{"compound": "Y₇GdSi₈O₂₈", "space_group": "#1", "method": "hybrid DFT (HSE06)", "theoretical band gap [eV]": 6.98}
{"compound": "Ca₅Te₃", "space_group": "#129", "method": "r2SCAN+rVV10", "maximum local magnetic moment [Bohr magnetons]": 0.07, "μ_0M_s [T]": 0.00, "magnitude of the spin polarisation P at the Fermi energy [%]": 10, "energy change from FM to the most stable non-FM ordering [meV per magnetic atom]": 32}
{"compound": "copper metasilicate(001) slab", "space_group": "#51", "method": "r2SCAN+U+rVV10", "ionisation energy [eV]": 6.80}
{"compound": "iron tungstate", "space_group": "#2", "method": "r2SCAN+U", "maximum local magnetic moment [Bohr magnetons]": 3.42, "μ_0M_s [T]": 0.00, "energy change from FM to the most stable non-FM ordering [meV per magnetic atom]": -6, "experimental value": "FeWO4 (P2/c): ordered moment 4.75 μB (for Fe, at 30 K, by neutron diffraction, on a powder)"}